Simulation summary

Formula, Symmetry, Case, Functional, Remark, Result, observed
orthorhombic NaBF4, -, "(001) facet, t_film = 3.5 Å", DFT-PBE, -, ionisation energy 9.04 eV, -
orthorhombic TiNiSi, Pnma, -, DFT-PBEsol, -, lattice parameter a 6.091 Å; cell parameter along the b axis 3.627 Å; cell length c 6.951 Å; density ρ 5.825 g/cm^3; average distance from each atom to its closest neighbor 2.375 Å; shortest interatomic distance 2.283 Å, "a = 6.148, b = 3.67, c = 7.017 Å (diffraction, on the paper's own axes)"
MgSiN2, "P3m1, No. 156", "(11-20) facet, t_film = 7.8 Å", SevenNet-0 (machine-learned potential), -, surface formation energy 0.95 J/m^2, -
Sn2GeSb6S3Te9, "Cm, No. 8", -, DFT (LDA), doubtful: it includes the strain energy of another functional's geometry, GeSb2STe3–SnSb2STe3 mixing energy (R3m endmembers as reference) 0.467 meV per atom, -
Ni3Ge2, "P-6m2, No. 187", -, DFT (LDA), -, calculated electronic band gap 0.00 eV, -
H2CdO2, "P-3m1, No. 164", "neutral interstitial Cd (Cd_{i}), 45-atom supercell, +1% in-plane biaxial strain, (0001)-oriented in the ordered crystal's frame, pure-element reservoirs", r2SCAN+D3(BJ), doubtful: it includes the strain energy of another functional's geometry, E_form 2.30 eV, -
gamma-CuI, "F-43m, No. 216", "(110) facet, t_film = 6.3 Å", DFT-PBE, doubtful: it includes the strain energy of another functional's geometry, surface formation energy 0.03 J/m^2, -
Ti2IrPdSi4, Pm, "neutral Si interstitial, 32-atom cell, from the pure elements", PET-OMat-S (machine-learned potential), -, E_form 1.46 eV, -
TaNb2BiO10, "Amm2, No. 38", "Sn substituting for Nb (SnNb) (site 1 of 2), substituted fraction x = 1/4", DFT (LDA), "doubtful: the moment doesn't fit the electron count, so bands are partly filled on this k-mesh", M_tot per cell 0.898 μ_B; maximum site-projected spin moment 0.171 μ_B, -
B20 CoGe, P213, -, DFT-r2SCAN, -, lattice parameter a 4.579 Å; density ρ 9.104 g/cm^3; average distance from each atom to its closest neighbor 2.356 Å; shortest interatomic distance 2.356 Å, "a = 4.64 Å (295 K, powder X-ray diffraction); CoGe (Ni3Sn4 type, C2/m): density = 8.24 g/cm³ (pycnometric)"
alpha-quartz SiO2, "P3121, No. 152", "(0001) facet, t_film = 9.1 Å", DFT-PBEsol, -, average distance from each atom to its closest neighbor 1.595 Å; slab thickness between the outermost nuclei 8.161 Å; shortest interatomic distance 1.525 Å, -
In2GaPAs2, Imm2, -, DFT-PBE, -, lattice parameter a 4.199 Å; cell parameter along the b axis 12.67 Å; cell length c 5.971 Å; density ρ 5.020 g/cm^3; average distance from each atom to its closest neighbor 2.512 Å; shortest interatomic distance 2.464 Å, -
FeB-type HfSi, -, "(100) facet, t_film = 13.6 Å", DFT-PBE, doubtful: it includes the strain energy of another functional's geometry, surface formation energy 2.47 J/m^2, -
CaNi2As2, "I4/mmm, No. 139", "(100) facet, t_film = 6.2 Å", DFT-PBE, -, electron work function 4.02 eV, -
Pt2CdSn, "P-6m2, No. 187", -, PET-OMAD-S (machine-learned potential), -, Voigt–Reuss–Hill shear modulus 27.20 GPa; Hill-averaged Young's modulus 76.06 GPa; elastic stiffness c11 136.4 GPa; elastic stiffness c12 120.0 GPa; elastic stiffness c13 94.28 GPa; elastic stiffness c33 252.0 GPa, -
SiGe, P1, "Al substituting for Si (site 5 of 5), 1 in 15", DFT-PBEsol, "doubtful: the k-mesh, or the interpolation on it, may be too coarse", substitution energy E_sub 0.34 eV, -
GaN, -, "(10-10) facet, t_film = 8.3 Å", HSE06@PBE, -, ionisation energy 6.53 eV, GaN (P63mc): ionisation energy = 7.5 eV (p-type; sum of electron affinity and band gap)
Sc2Ge2S5, "P-3m1, No. 164", "Zr substituting for Sc (ZrSc), substituted fraction x = 1/8", optB88-vdW, doubtful: it includes the strain energy of another functional's geometry, substitution energy E_sub 1.38 eV, -
orthorhombic PtSi, Pnma, -, DFT-PBE, -, average volume per atom 15.4 Å³/atom, volume = 14.79 Å³/atom (diffraction)
3R-MoS2, R3m, "sheet, 2 layers", HSE06@PBE, -, calculated electronic band gap 1.76 eV, -
WSSe, "R3m, No. 160", "nanosheet, 2-layer slab", DFT (LDA), doubtful, ionisation energy 4.61 eV, -
Rb2KScH6, Fm-3m, -, DFT-PBE, -, static dielectric constant ε0 15.1, -
LiAg3Cl4, "C2/m, No. 12", "(100) facet, t_film = 12.8 Å", HSE06@PBE, -, calculated Eg (direct) 3.081 eV, -
ordered MoS1.5Te0.5, "P3m1, No. 156", "Sb substituting for Te (SbTe), substituted fraction x = 1/4", DFT (LDA), -, calculated largest energy gap near the Fermi level 0.311 eV; calculated E_LUMO − E_HOMO 0.000 eV, -
B2 CsCl, -, "(110) facet, t_film = 11.5 Å", revTPSS, -, ionisation energy 5.48 eV, CsCl (Pm-3m): ionisation energy = 7.71 eV (photoelectric threshold)
In2ScAlO6, "Cm, No. 8", -, PW91, -, electron band mass 0.29 m_e, -
HfSnS2Se2, "P3m1, No. 156", "F substituting for S (FS) (next to 3 Hf), substituted fraction x = 1/8", DFT-PBEsol, doubtful, M_tot per cell 0.215 μ_B; maximum site-projected spin moment 0.058 μ_B, -
tetragonal WO3, "P4/ncc, No. 130", "Mo substituting for W (MoW), substituted fraction x = 1/8", LAK, doubtful: it includes the strain energy of another functional's geometry, substitution energy E_sub 0.79 eV, -
Ni3Fe, -, "(111) film, about 8 Å thick", DFT-PBE, -, electron work function 5.05 eV, -
BaSrBiSb5, "P4/mmm, No. 123", -, MACE-MPA-0 (machine-learned potential), doubtful: the cell and its end members may not have kept one structure, BaSrBi6–BaSrSb6 mixing energy (P4/mmm endmembers as reference) -0.092 meV per atom, -
1T-SnSe2, P-3m1, "sheet, 2 layers", HSEsol, -, ionisation energy 6.51 eV, -
ordered GaTe0.75Se0.25, "P3m1, No. 156", "neutral antisite Ga on the Te sublattice (GaTe) (site 1 of 3), biaxially strained by +2.25% in the (0001) plane, cell of 32 atoms", DFT-HSE06, -, M_tot per cell 0.994 μ_B; maximum site-projected spin moment 0.183 μ_B, -